{"formula": "rhombohedral Al2PSb", "sg": "R3m", "case": "lattice parameters set to Al2PAs values", "xc": "r²SCAN+D4", "density of states within about 0.2 eV of the Fermi energy [states/eV per atom]": 0.049}
{"formula": "tetragonal NiAgRh2", "sg": "I4/mmm", "case": "lattice parameters set to NiAgCu2 values", "xc": "DFT (PBEsol)", "mean NN distance [Å]": 2.580, "average of the 12 shortest interatomic distances from the Rh site [Å]": 2.598}
{"formula": "tetragonal aluminum", "sg": "I4/mmm", "experiment": "Al (Fm-3m): volume 16.41 Å³/atom (diffraction)", "xc": "DFT (LDA)", "volume per atom [Å³/atom]": 15.7}
{"formula": "hexagonal lithium phosphide", "case": "+2% (11-20) biaxial strain", "xc": "PET-MAD-S 1.6+D3(BJ) (machine-learned potential)", "strain energy Es [meV atom⁻¹]": 3.867, "direction-averaged in-plane stress σip (positive for tension) [GPa]": 2.092}
{"formula": "zinc-blende cadmium telluride", "sg": "F-43m", "case": "+3% (001) biaxial strain", "experiment": "unstrained CdTe (zinc blende, F-43m): band gap 1.47 eV (298 K)", "xc": "hybrid DFT (HSE06)", "calculated lowest direct bandgap [eV]": 1.391}
{"formula": "rock-salt NaCl", "sg": "Fm-3m", "experiment": "band gap 8.81 eV", "xc": "GW (G₀W₀@PBE)", "calculated lowest direct bandgap [eV]": 8.133}
{"formula": "Hf2CN", "sg": "P4/mmm", "xc": "PET-OMAD-S (machine-learned potential)", "single-crystal elastic constant C44 [GPa]": 138.9, "Poisson's ratio (Voigt–Reuss–Hill average)": 0.218, "polycrystalline longitudinal elastic wave velocity vl [km s⁻¹]": 5.929, "isotropic aggregate VS [km s⁻¹]": 3.559, "elastic-constant Debye temperature TD [K]": 515.0}
{"formula": "rhombohedral magnesium cyanamide", "sg": "R-3m", "case": "-1.2% (0001) biaxial strain", "xc": "DFT (r2SCAN)", "volume per atom [Å³/atom]": 10.6}